{"compound": "tetragonal C2 Si1 Ti1", "space_group": "P-4m2", "method": "MACE-MPA-0 (machine-learned potential)", "shear modulus (Hill average) [GPa]": 44.22, "Young's modulus (Hill average) [GPa]": 121.4, "elastic constant C11 [GPa]": 272.6, "elastic constant C12 [GPa]": 73.18, "elastic constant C13 [GPa]": 135.2, "elastic constant C33 [GPa]": 202.0}
{"compound": "Y2AlBN4", "space_group": "Cm", "method": "r2SCAN meta-GGA", "volume [Å³/atom]": 13.2}
{"compound": "WMo3S8", "space_group": "Pmm2", "system": "+3% biaxial strain in the (010) plane", "method": "PBE+D3(BJ)", "lattice constant a [Å]": 3.244, "lattice constant b [Å]": 11.97, "lattice constant c [Å]": 5.620, "density [g/cm³]": 5.541, "mean distance to the nearest neighbour [Å]": 2.421, "shortest distance from W to its first shell of neighbours [Å]": 2.417}
{"compound": "half-Heusler YNiBi", "space_group": "F-43m", "system": "+3% biaxial strain in the (001) plane", "method": "revPBE", "remark": "without LO-TO splitting", "highest zone-center phonon [cm-1]": 168}
{"compound": "2H-tungsten diselenide", "system": "at 2 gigapascals", "method": "GFN1-xTB (tight binding)", "calculated band gap [eV]": 1.09, "experiment": "WSe2 (2H, P63/mmc) at ambient pressure: band gap = 1.3 eV (time-resolved ARPES)"}
{"compound": "LaRu4P12", "space_group": "Im-3", "system": "-2.4% biaxial strain in the (111) plane", "method": "GGA-PBEsol", "volume [Å³/atom]": 14.7}
{"compound": "tetragonal Si5 Sn1", "space_group": "I-4m2", "system": "lattice parameters set to GeSi5 values", "method": "GGA-PBEsol", "mean distance to the nearest neighbour [Å]": 2.340, "mean distance from the Sn site to its 4 nearest neighbours [Å]": 2.482}
{"compound": "tetragonal N5 Ti2 V1 W2", "space_group": "I4mm", "system": "lattice parameters set to Ti2Nb2VN5 values", "method": "LAK", "density of states within about 0.2 eV of the Fermi level [states/eV per atom]": 0.458}
{"compound": "Ga4Te", "space_group": "P-421c", "method": "GGA-PBEsol", "density [g/cm³]": 6.430, "mean distance to the nearest neighbour [Å]": 2.706, "lattice constant a [Å]": 6.173, "lattice constant c [Å]": 5.510, "mean distance from the Ga site to its 7 nearest neighbours [Å]": 2.889}
{"compound": "MnNi4Co5", "space_group": "P3m1", "system": "-3% uniaxial strain along [1-100]", "method": "PET-OMat-S (machine-learned potential)", "energy relative to the unstrained cell [meV/atom]": 7.872, "uniaxial stress, positive in tension [GPa]": -7.798}
{"compound": "InSb2AlN4", "space_group": "P3m1", "method": "GGA-PBEsol", "density of states within about 0.2 eV of the Fermi level [states/eV per atom]": 0.412}
{"compound": "rhombohedral O2 Pb1 Sn1", "space_group": "R3m", "system": "(0001) plane strained biaxially by +3%, remaining dimensions unchanged", "method": "GGA-PBE", "energy relative to the unstrained cell [meV/atom]": 13.20, "mean in-plane stress, positive in tension [GPa]": 3.574}
{"compound": "zinc-blende ZnS", "system": "(001) plane strained biaxially by +2.4%, remaining dimensions unchanged", "method": "GLLB-SC", "hole mass (harmonic mean over directions) [m_e]": 0.408, "experiment": "unstrained ZnS (zincblende, F-43m): hole mass = 0.59 m_e (300 K)"}
{"compound": "orthorhombic S1 Te2 Zn3", "space_group": "C222", "method": "GGA-PBE", "volume [Å³/atom]": 26.8}
{"compound": "rhombohedral NaNO3 (sodium nitrate)", "space_group": "R32", "system": "[1-100], [0001] shear strain component = +2.25%", "method": "GGA-PBE", "energy relative to the unstrained cell [meV/atom]": 0.174, "shear stress [GPa]": 0.180}
{"compound": "CsKMnF4", "space_group": "I4mm", "system": "on the lattice of RbKMnF4", "method": "HSE06 hybrid DFT", "calculated band gap [eV]": 4.46}
{"compound": "Cs2O6IBr", "space_group": "Cm", "system": "-3% biaxial strain in the (001) plane, other dimensions held", "method": "GGA-PBEsol", "energy relative to the unstrained cell [meV/atom]": 7.133, "mean in-plane stress, positive in tension [GPa]": -1.826}
{"compound": "tetragonal Ge1 Hf2 S8 Zr1", "space_group": "P-42m", "system": "at 5 gigapascals", "method": "MACE-MPA-0 (machine-learned potential)", "volume [Å³/atom]": 19.1}
{"compound": "trigonal Ge1 P2 Si1", "space_group": "P3m1", "method": "DFT-LDA", "formation energy [eV/atom]": -0.04}
{"compound": "tetragonal Ba1 Cu1 Sn1 Te4", "space_group": "I-4", "method": "PET-OMat-S (machine-learned potential)", "remark": "without LO-TO splitting", "highest zone-center phonon [cm-1]": 177}
{"compound": "tetragonal Mg1 S2 Sn1", "space_group": "P4/nmm", "method": "r²SCAN+rVV10", "electron effective mass [m_e]": 0.60}
{"compound": "rhombohedral RbPF6 (rubidium hexafluorophosphate)", "space_group": "R-3", "method": "r2SCAN meta-GGA", "calculated band gap [eV]": 8.57}
{"compound": "cubic cesium antimonide", "method": "mBJ", "hole mass (harmonic mean over directions) [m_e]": 0.976}
{"compound": "cubic RbBr (rubidium bromide)", "space_group": "Pm-3m", "system": "[001], [110] shear strain component = +2.25%", "method": "WC", "calculated band gap [eV]": 4.35, "experiment": "unstrained RbBr (Fm-3m): optical gap = 6.6 eV (lowest absorption peak)"}